DFT results

| formula | symmetry | case | experiment | method | remark | result |
|---|---|---|---|---|---|---|
| K4ZnSb2 | No. 166 | - | - | HSE06 | - | calculated band gap 1.45 eV |
| scandium sesquisulfide (Sc2S3) | No. 12 | - | - | PBEsol | - | lowest optical phonon at the zone centre (negative if imaginary) 129.4 cm⁻¹; mean lattice thermal conductivity at 300 K 5.622 W/(m K); mean lattice thermal conductivity at 300 K with a single isotope of each element 5.639 W/(m K) |
| InAl2P3 | No. 156 | -0.5% isotropic strain within the (0001) plane | - | HSE06+BSE | - | refractive index at 589 nm with excitons 3.292 |
| NbPdAl | No. 194 | - | - | r2SCAN | - | calculated band gap 0.00 eV |
| BaGeAs2O8 | C2/m | -2% biaxial strain in the (001) plane | - | HSE06 | - | calculated smallest direct gap 5.246 eV |
| BaSrNb2O6 | No. 225 | - | - | TM | - | volume 13.5 Å³/atom |
| AgAlSiS4 | I-4 | +1% biaxial strain in the (001) plane, other dimensions held | - | r²SCAN+D4 | - | calculated band gap 3.36 eV |
| hexagonal triberyllium dinitride | - | ε_biax = +2.4% in the (0001) plane, all other strains zero | - | PET-OMAD-S (machine-learned potential) | - | lowest optical phonon at the zone centre (negative if imaginary) 201.7 cm⁻¹ |
| Ti4CN3 | Cmmm | - | - | r²SCAN+SOC | - | density of states within about 0.2 eV of the Fermi level 0.362 states/eV per atom |
| Pb4SnSe5 | No. 166 | - | Pb0.8Sn0.2Se (alloy, Fm-3m): highest zone-centre phonon = 49 cm⁻¹ (film, 300 K, infrared reflectance) | r2SCAN | without LO-TO splitting | highest zone-center phonon frequency 154 cm-1 |
| In5Al3As8 | No. 8 | - | - | MACE-MPA-0 (machine-learned potential) | - | lowest optical phonon at the zone centre (negative if imaginary) 37.58 cm⁻¹ |
| ScAuO | P4/nmm | - | - | SevenNet-l3i5+D3(BJ) (machine-learned potential) | doubtful: it relaxed to a cell whose proportions differ from the given one's by over 8% | lowest optical phonon at the zone centre (negative if imaginary) 50.24 cm⁻¹ |
| BaAgSn | No. 194 | - | - | PBEsol | - | resistivity times mean free path, ρλ (in the basal plane) 11.83 10⁻¹⁶ Ω m²; resistivity times mean free path, ρλ (along c) 30.64 10⁻¹⁶ Ω m²; Poisson's ratio (Hill average) 0.338; longitudinal speed of sound in a polycrystal 3.058 km/s; transverse speed of sound in a polycrystal 1.511 km/s; elastic Debye temperature 160.2 K |
| Rb2CdZnBi2 | No. 187 | - | - | r2SCAN | - | formation energy -0.38 eV/atom |
| CdInPSe | R3m | -4.5% uniaxial strain along [0001] | - | r2SCAN | - | volume 26.6 Å³/atom |
| CaZrGe2O7 | No. 5 | - | - | DSH | - | calculated band gap 7.75 eV |